{"formula": "B2 LuAu", "sg": "Pm-3m", "case": "+3% biaxial strain in the (001) plane", "xc": "DFT (PBEsol)", "remark": "without LO-TO splitting", "highest zone-center phonon [cm-1]": 82}
{"formula": "sphalerite zinc selenide", "case": "-2% isotropic strain within the (111) plane", "xc": "GW (G0W0 from PBE)", "calculated smallest direct gap [eV]": 2.414, "experimental value": "unstrained ZnSe (zincblende, F-43m): band gap = 2.82 eV (direct)"}
{"formula": "rock salt lanthanum phosphide", "sg": "#225", "case": "under 8 GPa pressure", "xc": "BLYP", "remark": "doubtful", "density of states within about 0.2 eV of the Fermi level [states/eV per atom]": 0.096}
{"formula": "CuIr₃", "sg": "#187", "xc": "DFT (PBEsol)", "elastic Debye temperature [K]": 368.2}
{"formula": "rock salt thallium bromide", "xc": "DFT (PBEsol)", "remark": "without LO-TO splitting", "highest zone-center phonon [cm-1]": 60, "experimental value": "TlBr (CsCl type, Pm-3m): zone-centre TO phonon = 5.6 meV (4 K)"}
{"formula": "IrRu", "sg": "#123", "case": "constrained to the NbIr lattice", "xc": "DFT (PBEsol)", "density of states within about 0.2 eV of the Fermi level [states/eV per atom]": 1.147, "mean Fermi velocity [10⁵ m/s]": 5.806}
{"formula": "AlIn₃P₄", "sg": "#115", "xc": "PBE0", "calculated band gap [eV]": 2.62, "experimental value": "AlIn3P4 (alloy, P63mc): band gap = 2.05 eV (nanostructure, 300 K, cathodoluminescence)"}
{"formula": "Ag2Ga3", "sg": "P-3m1", "xc": "DFT (PBEsol)", "remark": "doubtful", "density [g/cm³]": 7.719}
{"formula": "Nb₂AsC MAX phase", "xc": "DFT (PBE)", "calculated band gap [eV]": 0.00, "experimental value": "band gap = 0 eV (MAX phase, a metal, no gap)"}
{"formula": "BN", "sg": "Fmm2", "case": "-0.5% biaxial strain in the (010) plane", "xc": "GFN1-xTB (tight binding)", "calculated smallest direct gap [eV]": 3.893, "experimental value": "BN (hexagonal (h-BN), P63/mmc): smallest direct gap = 6.45 eV (film, doped, 300 K, photocurrent excitation spectroscopy)"}
{"formula": "Sc2GaC2", "sg": "I4/mmm", "xc": "PET-OMAD-S (machine-learned potential)", "bulk modulus [GPa]": 131}
{"formula": "löllingite-type ruthenium diarsenide", "case": "under 2 GPa pressure", "xc": "GW (G0W0 from PBEsol)", "calculated band gap [eV]": 0.79, "experimental value": "RuAs2 (Pnnm) at ambient pressure: band gap = 0.69 eV (powder, temperature-dependent resistivity)"}
{"formula": "hcp scandium", "sg": "#194", "case": "uniaxial [0001] strain of -4.5%", "xc": "DFT (PBEsol)", "density of states within about 0.2 eV of the Fermi level [states/eV per atom]": 1.730, "mean Fermi velocity [10⁵ m/s]": 2.766, "Drude plasma energy (mean over directions) [eV]": 4.236, "Drude plasma energy (in the basal plane) [eV]": 3.454, "Drude plasma energy (along c) [eV]": 5.473, "resistivity times mean free path, ρλ (mean over directions) [10⁻¹⁶ Ω m²]": 8.480}
{"formula": "VWCP", "sg": "R3m", "xc": "DFT (PBE)", "volume [Å³/atom]": 12.2}
{"formula": "CsNa3I4", "sg": "Pm-3m", "xc": "DFT-LDA", "remark": "doubtful: the cell and its end members may not have kept one structure", "energy of mixing from NaI and CsI in the Fm-3m structure [meV/atom]": 125.0}
{"formula": "ScAlN2", "sg": "P-4m2", "xc": "DFT (PBEsol)", "shear modulus (Hill average) [GPa]": 58.17, "Young's modulus (Hill average) [GPa]": 156.6, "elastic constant C11 [GPa]": 295.4, "elastic constant C12 [GPa]": 66.00, "elastic constant C13 [GPa]": 144.0}